{"compound": "TaV2", "space_group": "P63/mmc", "system": "(10-10) surface, 13.1 Å film", "method": "PBEsol", "work function [eV]": 4.2}
{"compound": "tetragonal TiAlN", "space_group": "I-4m2", "system": "vanadium atom occupying a Ti lattice site, substituted fraction x = 1/10", "method": "r2SCAN", "density of states within about 0.4 eV of the Fermi level [states/eV per atom]": 0.475}
{"compound": "tetragonal NbCuAl", "space_group": "I4mm", "system": "neutral antisite Cu on the Nb sublattice, 27 atoms per supercell", "method": "HSE06", "density of states within about 0.4 eV of the Fermi level [states/eV per atom]": 0.318}
{"compound": "triclinic MgPd4As2", "space_group": "P1", "system": "neutral vacant Mg site (12-fold site), 28 atoms per supercell", "method": "PBEsol", "mean outward shift of the defect site's first shell of neighbours [Å]": -0.060, "largest shift of a host atom [Å]": 0.252}
{"compound": "cubic WCr2", "space_group": "Fd-3m", "system": "neutral vacant W site, 24 atoms per supercell", "method": "HSEsol", "density of states within about 0.4 eV of the Fermi level [states/eV per atom]": 0.657}
{"compound": "Ti4NiBi2", "space_group": "I4/mcm", "observed": "a = 10.554 Å (X-ray diffraction)", "method": "r2SCAN", "lattice constant a [Å]": 10.63, "lattice constant c [Å]": 4.778, "density [g/cm³]": 8.217, "mean distance to the nearest neighbour [Å]": 2.635, "shortest distance between two atoms [Å]": 2.389}
{"compound": "CsTeSe3", "space_group": "P21/c", "method": "HSE06", "shortest distance between two atoms [Å]": 2.347}
{"compound": "trigonal TiPt2S2Se4", "space_group": "P-3m1", "system": "I atom occupying a Se lattice site (site 1 of 2), substituted fraction x = 1/16", "method": "v2-sregTM", "density of states within about 0.4 eV of the Fermi level [states/eV per atom]": 0.428}
{"compound": "hexagonal TiRhAs", "space_group": "P-62m", "method": "HSE06", "remark": "doubtful: it includes the strain energy of another functional's geometry", "formation energy [eV/atom]": -1.0}
{"compound": "cubic Zr2C(001) surface", "system": "4.7 Å thick", "method": "r2SCAN", "ionization energy [eV]": 3.5}
{"compound": "Sr2Ni3", "space_group": "P-3m1", "system": "(10-10) surface, 14.0 Å film", "method": "r2SCAN+rVV10", "work function [eV]": 2.9}
{"compound": "monoclinic Ba5LaO6", "space_group": "C2/m", "method": "PBEsol", "density of states within about 0.4 eV of the Fermi level [states/eV per atom]": 0.190}
{"compound": "orthorhombic RhNi4CuAl6", "space_group": "Amm2", "method": "r2SCAN", "density of states within about 0.4 eV of the Fermi level [states/eV per atom]": 0.376}
{"compound": "Ni6ZnAl8", "space_group": "R-3", "system": "Cd substituting for Al (11-fold site), 1 in 16", "method": "PBEsol", "substitution energy [eV]": 1.4}
{"compound": "CsCl-type RuSi", "space_group": "Pm-3m", "method": "mBEEF", "density of states within about 0.4 eV of the Fermi level [states/eV per atom]": 0.141}
{"compound": "tetragonal CuHf2Bi3", "space_group": "P-4m2", "system": "Hg atom occupying a Cu lattice site, substituted fraction x = 1/4", "method": "PBEsol", "substitution energy [eV]": -0.3}